Simulation summary

Task: estimate the DFT-LDA result for LiNO₃ (space group #167).
Answer: volume 8.7 Å³ per atom

Task: estimate the G₀W₀@r²SCAN, plus r²SCAN's shift by spin-orbit coupling result for SnNb₂O₆ (space group #15) (on the r2SCAN structure).
Answer: calculated least direct gap 3.19 eV

Q: What does revPBE+D3 give for 2H-GaS?
A: The lattice constant a is 3.578 Å and the lattice constant c is 15.124 Å.
Measurements on it find a = 3.587, c = 15.504 Å (2H hexagonal (beta), X-ray diffraction).

Task: estimate the DFT-LDA result for BaB₆ (space group #221).
Answer: volume 10.6 Å³ per atom
As measured, it has a volume of 11.11 Å³/atom (diffraction).

Task: estimate the r²SCAN+D4 result for ZnGa₂O₄ spinel.
Answer: bulk modulus 202 GPa
In the lab, it shows a bulk modulus of 233 GPa (spinel).

Q: What does rVV10 give for Ga₂Sn₂S₅ (space group #33)?
A: The lattice constant a is 12.642 Å, the lattice constant b is 6.317 Å and the lattice constant c is 11.009 Å.
Experimentally, it has a = 12.41, b = 6.22, c = 10.88 Å (diffraction, on the paper's own axes).

Task: estimate the HSE result for corundum-type Cr₂O₃.
Answer: static permittivity 10.3
As measured, it has a static permittivity of 13.3.

Q: What does evGW0 give for SnGeS₃ (space group #14) (on the r2SCAN+rVV10 structure)?
A: The calculated band gap is 2.66 eV.
Experiment gives it a band gap of 2.23 eV.

Task: estimate the HSE06+D3 result for B2 RuAl (space group Pm-3m).
Answer: bulk modulus 248 GPa
Measurements on it find a bulk modulus of 208 GPa (polycrystal, experimental column of Table 8).

Task: estimate the r²SCAN-L result for Ni₃S₄ (space group #227).
Answer: energy of formation -0.47 eV per atom
As measured, Ni3S4 (Fd-3m) has a formation enthalpy of -301.2 kJ/mol, or -0.446 eV/atom (298 K).

Q: What does HSE give for tetragonal KBH₄?
A: The energy of formation is -0.42 eV per atom.
Measurements on KBH4 (Fm-3m) find a formation enthalpy of -226.9 kJ/mol (single crystal, 298.15 K).

Q: What does HSEsol give for L12 Zr₃Al?
A: The volume is 20.4 Å³ per atom.
Experimentally, it has a volume of 21.18 Å³/atom (diffraction).

Task: estimate the HSE result for γ′-Fe₄N.
Answer: energy of formation -0.06 eV per atom
When it is measured, the formation enthalpy is -11.1 kJ/mol (γ', 298 K).

Task: estimate the B3LYP result for spinel Ge₃N₄.
Answer: lattice constant a 8.276 Å
As measured, Ge3N4 (Fd-3m) has a = 8.213 Å (γ, spinel).

Q: What does r²SCAN give for Hf₃Ge₂ (space group #127)?
A: The energy of formation is -0.76 eV per atom.

Q: What does r²SCAN+D4 give for schafarzikite (FeSb₂O₄) (remark: in its own antiferromagnetic order)?
A: The net moment is 0.00 μB per atom.

Task: estimate the HISS result for Na₂In₂GeSe₆ (space group #9) (on the r2SCAN+rVV10 structure).
Answer: calculated least direct gap 2.74 eV
Experiment gives Na2In2GeSe6 (Cc) a band gap of 2.47 eV (monoclinic).

Q: What does PBE+D3 give for Tl₃CuNb₂Se₁₂ (space group #14) (remark: D3 may have made this false)?
A: The lattice constant a is 9.570 Å, the lattice constant b is 13.286 Å, the lattice constant c is 16.990 Å and the cell angle β is 118.20 degrees.

Task: estimate the r²SCAN+U+rVV10 with independent particles and r²SCAN+U+rVV10's gap, where absorption reaches 1 per μm result for orthorhombic CuGeO₃ (on the r2SCAN+U+rVV10 structure) (remark: by direct transitions alone, 0.38 eV above the indirect gap).
Answer: calculated optical gap 2.82 eV
In experiments on it, the optical gap is 3.5 eV (roughly, at an unstated temperature, from the absorption edge).

Task: estimate the PBE0 result for cubic Laves phase LaAl₂ (space group #227).
Answer: energy of formation -0.59 eV per atom
Experimentally, it has a formation enthalpy of -36 kcal/mol, or -0.52 eV/atom (298 K).

Task: estimate the rVV10 result for HoRh (space group Pm-3m).
Answer: volume 20.2 Å³ per atom
In the lab, it shows a volume of 19.26 Å³/atom (diffraction).

Q: What does PET-OMat, harmonic, on a structure that the potential relaxed and DFT didn't give for 1T-ZrS₂ (space group #164) (remark: without LO-TO splitting)?
A: The top optical phonon is 324 cm⁻¹.
Experimentally, it has a highest zone-centre phonon of 334 cm⁻¹ (1T trigonal, 300 K, micro-Raman spectroscopy).

Q: What does optB86b-vdW give for 3R-InSe?
A: The calculated least direct gap is 0.23 eV.
When it is measured, the smallest direct gap is 1.35 eV (rhombohedral).

Task: estimate the G₀W₀@r²SCAN, plus r²SCAN's shift by spin-orbit coupling result for Sr2SnS3F2 (space group Pnma) (on the r2SCAN structure).
Answer: calculated least direct gap 3.92 eV